{"formula": "BrO6SrTl", "sg": "P312", "xc": "DFT (r2SCAN)", "incompressibility [GPa]": 86}
{"formula": "PdSn3", "sg": "Pmmn", "case": "-0.5% biaxial strain in the (001) plane", "xc": "MACE-MPA-0 (machine-learned potential)", "strain energy per atom [meV per atom]": 0.231, "mean in-plane stress σ_∥ (positive = tensile) [GPa]": -0.315}
{"formula": "IrMoScTa", "sg": "F-43m", "case": "on the lattice of TiTaMoIr", "xc": "hybrid DFT (HSE06)", "electronic density of states near the Fermi level (within about 0.2 eV) [states/eV per atom]": 0.786, "Fermi velocity averaged over the Fermi surface [10⁵ m/s]": 3.936, "shear modulus (VRH average) [GPa]": 113.5, "Hill Young's modulus E_H [GPa]": 298.0, "elastic modulus C11 [GPa]": 456.2, "elastic modulus C12 [GPa]": 170.4}
{"formula": "Zn3SnPb2As3Sb3", "sg": "Cm", "xc": "DFT (r2SCAN)", "calculated band gap E_g [eV]": 0.00}
{"formula": "Fe6Sc2N", "sg": "P4/mmm", "xc": "PET-OMat-S (machine-learned potential)", "atomic volume [Å3/atom]": 12.2}
{"formula": "B4CoFeNi2", "sg": "Pm", "xc": "DFT (PBEsol)", "electronic density of states near the Fermi level (within about 0.2 eV) [states/eV per atom]": 0.427}
{"formula": "Pb3Be3S2Se4", "sg": "Cm", "xc": "mBJ", "hole effective mass (harmonic mean over directions) [m_e]": 0.668}
{"formula": "Br4Cs2I2Ti", "sg": "Immm", "xc": "hybrid DFT (HSE06)", "enthalpy of formation [eV atom⁻¹]": -1.61}
{"formula": "CoH6NaPb", "sg": "F-43m", "xc": "BEEF-vdW", "atomic volume [Å3/atom]": 10.8}
{"formula": "NbS2 (niobium disulphide)", "sg": "R-3m", "case": "+1.5% uniaxial strain along [1-100]", "xc": "HSE06+D3(BJ)", "electronic density of states near the Fermi level (within about 0.2 eV) [states/eV per atom]": 0.482, "Fermi velocity averaged over the Fermi surface [10⁵ m/s]": 5.435, "strain energy per atom [meV per atom]": 2.297, "axial stress under uniaxial loading (tensile positive) [GPa]": 2.397}
{"formula": "CrRh3", "sg": "Pm-3m", "case": "+3.6% uniaxial strain along [111]", "xc": "DFT (LDA)", "electronic density of states near the Fermi level (within about 0.2 eV) [states/eV per atom]": 1.045, "Fermi velocity averaged over the Fermi surface [10⁵ m/s]": 4.493, "spin polarisation of the electronic states near the Fermi level [%]": 36.16, "maximum local spin moment [Bohr magnetons]": 1.923}
{"formula": "rhodochrosite (MnCO3)", "sg": "R-3c", "experiment": "volume = 10.29 Å³/atom (295 K, diffraction)", "xc": "DFT (r2SCAN)", "atomic volume [Å3/atom]": 10.2}
{"formula": "ErV2", "sg": "P6/mmm", "xc": "DFT (r2SCAN)", "atomic volume [Å3/atom]": 18.0}
{"formula": "MgCu2SiS4", "sg": "Pmn21", "case": "-0.5% biaxial strain in the (001) plane", "xc": "DFT (PBEsol)", "electron band mass [m_e]": 0.23}
{"formula": "Cl6CsV", "sg": "R-3m", "xc": "LDA+SOC", "electron band mass [m_e]": 0.66}
{"formula": "Ge3Np", "sg": "P4/mmm", "xc": "BEEF-vdW", "atomic volume [Å3/atom]": 19.4}
{"formula": "Ga3NP2", "sg": "P3m1", "xc": "B3LYP", "remark": "doubtful: the run may have ended in a false, metastable or unconverged electronic or spin state", "calculated band gap E_g [eV]": 0.00}
{"formula": "AgB2LiS4", "sg": "I-4", "case": "+2.25% shear strain between [110] and [001]", "xc": "GLLB-SC", "electron band mass [m_e]": 0.46}
{"formula": "C2H12F6N2Si (bis(methylammonium) hexafluorosilicate)", "sg": "C2/c", "case": "at 3 GPa", "xc": "DFT (LDA)", "electron band mass [m_e]": 0.96}
{"formula": "In3Ni5", "sg": "Cmmm", "xc": "hybrid DFT (HSE06)", "remark": "doubtful: the k-mesh, or the interpolation on it, may be too coarse", "electronic density of states near the Fermi level (within about 0.2 eV) [states/eV per atom]": 0.416}
{"formula": "C7Si5Ta2", "sg": "R3m", "case": "on the lattice of Ti2Si5C7", "xc": "DFT (r2SCAN)", "calculated band gap E_g [eV]": 0.00}
{"formula": "TaS2", "case": "sheet", "xc": "DFT (r2SCAN)", "WF [eV]": 5.09}
{"formula": "CoNbRu3Ta3", "sg": "Amm2", "xc": "DFT (PBEsol)", "remark": "doubtful: the average over energy may be far from the value at the Fermi level itself, and can even change the other way", "electronic density of states near the Fermi level (within about 0.2 eV) [states/eV per atom]": 0.926}
{"formula": "Ag6As2Sr", "sg": "P4/mmm", "xc": "hybrid DFT (HSE06)", "electronic density of states near the Fermi level (within about 0.2 eV) [states/eV per atom]": 0.217}